crystal & space group & case & method & remark & result & expt. \\
\hline
ruthenium oxide (RuO$_4$) & P$\bar{4}$3n & - & rev-vdW-DF2 & - & hole effective mass m$_h$* harmonically averaged over directions 3.858 m_e & - \\
Ge3Sn2C3 & P3m1 & +3.6% uniaxial strain along [0001] & rev-vdW-DF2 & - & volume 17.0 A^3/atom & - \\
ruthenium nickel silicide (Ru$_3$NiSi$_8$) & Cmmm & - & PW91 & - & volume 15.0 A^3/atom & - \\
barium boride (BaB$_6$) & Pm$\bar{3}$m & (111) plane strained biaxially by +1.5% & PET-OMat-S (machine-learned potential) & - & E$_{strained}$ − E$_{unstrained}$ 4.372 meV/atom; average in-plane stress (tensile positive) 4.268 GPa & - \\
HfGeSi2O8 & P1 & - & LAK & doubtful: it includes the strain energy of another functional's geometry & relative energy vs. C222 ordering -123.1 meV/atom & - \\
Y5Fe8Ni2 & I-4 & - & DFT-PBE & - & a 11.51 Å; lattice constant c 7.274 Å & - \\
SiSn & P63/mmc & - & revTPSS & doubtful: it includes the strain energy of another functional's geometry & ΔH$_f$ 0.30 eV/atom & - \\
InS & C2/m & +1% biaxial strain in the (001) plane & revPBE+D3(BJ) & - & volume 22.6 A^3/atom & unstrained InS (Pnnm): volume 23.29 Å³/atom (diffraction) \\
W-Ta compound WTa$_7$ & P2/m & - & EAM (force field) & without LO-TO splitting & maximum zone-center phonon frequency (no LO-TO splitting) 177 cm⁻¹ & - \\
sodium strontium indium phosphide (NaSrIn$_3$P$_4$) & P$\bar{4}$3m & (001) plane strained biaxially by +2% & DFT (r2SCAN) & - & volume 28.2 A^3/atom & - \\
Ga$_2$NP & P$\bar{3}$m1 & - & rVV10 & - & DOS within ~0.2 eV of E$_F$ 0.366 states/eV per atom; average v$_F$ 8.219 10⁵ m/s & - \\
La$_4$AgAuCu$_2$Se$_8$ & P2 & uniaxial [010] strain of +1.5% & DFT-PBEsol & - & computed E$_g$ 0.99 eV & - \\
cubic BaSnO$_3$ & Pm$\bar{3}$m & Pm-3m starting model & DFT-PBE & - & ΔH$_f$ -2.17 eV/atom & - \\
Pt$_4$SSe$_4$Te$_3$ & P3m1 & (0001) plane strained biaxially by -0.75% & DFT-PBE & doubtful: the average over energy may be far from the value at the Fermi level itself, and can even change the other way & DOS within ~0.4 eV of E$_F$ 0.324 states/eV per atom & - \\
magnesium cadmium oxide (Mg$_3$CdO$_4$) & Pm$\bar{3}$m & - & DFT (LDA) & - & polycrystalline Poisson's ratio ν (Hill average) 0.261; longitudinal wave speed c$_L$ in a polycrystal 7.645 km s⁻¹; polycrystalline transverse sound velocity 4.350 km s⁻¹; Θ$_D$ (elastic) 663.3 K & - \\
lithium zirconium oxide (Li$_8$ZrO$_6$) & R$\bar{3}$ & sheared by +3.6% between the [11$\bar{2}$0] and [1$\bar{1}$00] axes & optB88-vdW & - & computed minimum direct band gap 5.231 eV & - \\
zirconium tin oxide (ZrSnO$_4$) & Pc & - & HSE06@PBE & - & computed E$_g$ 4.47 eV & - \\
magnesium cadmium calcium sulfide (Mg$_2$CdCaS$_4$) & Cm & - & DFT (LDA) & - & volume 24.4 A^3/atom & - \\
TaPtS2Se2 & C2/m & - & PBE+D3(BJ) & - & ΔH$_f$ -0.57 eV/atom & - \\
B2 NiAl & Pm$\bar{3}$m & at 1.5 GPa & DFT-PBEsol & without LO-TO splitting & maximum zone-center phonon frequency (no LO-TO splitting) 309 cm⁻¹ & - \\
Hf3ZrN4 & C2/m & +3% uniaxial strain along [010], other dimensions held & DFT (r2SCAN) & - & DOS within ~0.2 eV of E$_F$ 0.316 states/eV per atom; E$_{strained}$ − E$_{unstrained}$ 14.66 meV/atom; uniaxial stress (+ tensile, − compressive) 13.34 GPa & - \\
CdGeO2 & P4mm & at 1 GPa & rev-vdW-DF2 & doubtful: it relaxed to a cell whose proportions differ from the given one's by over 8% & hole effective mass m$_h$* harmonically averaged over directions 1.106 m_e & - \\
Mn$_2$STe & Pm & uniaxial [100] strain of -0.75% & DFT-PBEsol & - & highest spin moment of any atom 3.501 μ_B; E$_{strained}$ − E$_{unstrained}$ 0.155 meV/atom; uniaxial stress (+ tensile, − compressive) -0.346 GPa & - \\
cesium rubidium hafnium fluoride (CsRbHfF$_6$) & P3m1 & uniaxial [11$\bar{2}$0] strain of +2% & HSE06@PBE & - & computed E$_g$ 9.17 eV & - \\